Simulation summary

LuSbO4 (P2/c) by r2SCANh -> calculated least direct gap 4.33 eV, calculated band gap with spin-orbit coupling 4.24 eV, density 8.09 g/cm³, energy above competing phases 20 meV/atom
NiCoF6 (P21/c) by r2SCAN+U -> energy of formation -1.98 eV/atom
ordered ZrHg0.2Zn0.8 (R-3m) by r2SCAN -> shear modulus 46 GPa, Young's modulus 122 GPa
Li4Fe3O8 (C2), element: Li by r2SCAN+U -> mean binding energy of Li in the voids 4.22 eV per atom, mean voltage on filling with Li 4.22 V, swelling on filling with Li 2.0 %, energy above rivals once filled with Li 19 meV per atom
Co2HTeO6 (P21) by r2SCAN -> energy of formation -1.12 eV/atom
K2WO3S (C2/m) by r2SCAN -> volume 20.6 Å³/atom
YBe2Si2 (I4/mmm), no spin by r2SCAN -> volume 14.8 Å³/atom
Sn2IF3 (Cmcm) by HSE06 -> energy of formation -1.85 eV/atom
α-CuGaO2 by HSE06 -> calculated band gap 2.43 eV; vs measured: band gap = 2.55 eV (powder, optical absorption)
Li2NdCd (Fm-3m) by r2SCAN -> density 5.13 g/cm³, energy above competing phases 69 meV/atom, states at Fermi level 0.99 per eV per atom
CaLu2O2F4 (P-1) by HSE06 -> calculated band gap 6.23 eV
MoAl5B2C2 (P-6m2), without spin polarization by r2SCAN -> shear modulus 105 GPa, Young's modulus 261 GPa
K3CoF6 (Cmmm) by r2SCAN+U -> density 2.91 g/cm³, energy above competing phases 28 meV/atom; vs measured: K3CoF6 (phase not stated): density = 3.11 g/cm³
CsOsWO6 (Imma) by r2SCAN -> density 7.40 g/cm³, cohesive energy 5.67 eV/atom
NaScGe2O6 pyroxene by r2SCAN -> calculated least direct gap 4.54 eV
YbBe2 (Fd-3m) by r2SCAN -> net moment 0.00 μB/atom
V13Al3 (Pm-3m) by r2SCAN -> largest atomic moment 1.63 μB, size of the spin polarisation at Fermi level 60 %, lead of parallel spins over the best other order -125 meV per magnetic atom
Th3Pt3Bi4 (R3m) by r2SCAN -> energy of formation -0.78 eV/atom
Ca2PdPt2Be (P21/m) by r2SCAN -> energy of formation -0.76 eV/atom
Cd2GeS4 (Fd-3m) by r2SCAN+rVV10 -> net moment 0.00 μB/atom
KReO4 (Cmcm) by r2SCAN+rVV10 -> net moment 0.00 μB/atom
Ti3Cu4 (I4/mmm) by PBE -> density 6.71 g/cm³, energy above competing phases -2 meV/atom, cohesive energy 4.42 eV/atom, states at Fermi level 0.46 per eV per atom
LiAuI4 (C2/c) by r2SCAN+rVV10 -> net moment 0.00 μB/atom
Ta2CoB2 (P4/mbm), without spin polarization by PBE -> volume 11.2 Å³/atom